Computed values

rhombohedral LuBi(BO3)2 (R-3, no. 148) by DFT (r2SCAN) => r2SCAN band gap before spin-orbit correction 4.39 eV
monoclinic LaMo2SbO9 (C2/c, no. 15) by DFT (r2SCAN) => r2SCAN band gap before spin-orbit correction 3.53 eV
trigonal FrTl3Cl8 (P-3m1, no. 164) by DFT (r2SCAN) => r2SCAN band gap before spin-orbit correction 2.36 eV
monoclinic KLa2NbO6 (C2/m, no. 12) by DFT (r2SCAN) => r2SCAN band gap before spin-orbit correction 4.22 eV
orthorhombic BaHgGeSe4 (Ama2, no. 40) by DFT (r2SCAN) => r2SCAN band gap before spin-orbit correction 1.58 eV [measured: band gap 2.49 eV (powder)]
SnSb2Te4 (R-3m) by DFT (r2SCAN) => r2SCAN band gap before spin-orbit correction 0.35 eV
rhombohedral ordered Ba2Ge0.5Si0.5 (R-3m, no. 166) by DFT (r2SCAN) => r2SCAN band gap before spin-orbit correction 0.18 eV
trigonal BiPtSbO6 (P-31c, no. 163) by DFT (r2SCAN) => r2SCAN band gap before spin-orbit correction 1.82 eV
triclinic C12H9BrN2 (P-1, no. 2) by DFT (r2SCAN) => r2SCAN band gap before spin-orbit correction 1.41 eV
monoclinic C15H12BrN3O (P21, no. 4) by DFT (r2SCAN) => r2SCAN band gap before spin-orbit correction 2.94 eV
orthorhombic InNbO4 (Cmmm, no. 65) by DFT (r2SCAN) => r2SCAN band gap before spin-orbit correction 2.53 eV
monoclinic CuPO3 (C2/m, no. 12) by DFT (r2SCAN) => r2SCAN band gap before spin-orbit correction 1.70 eV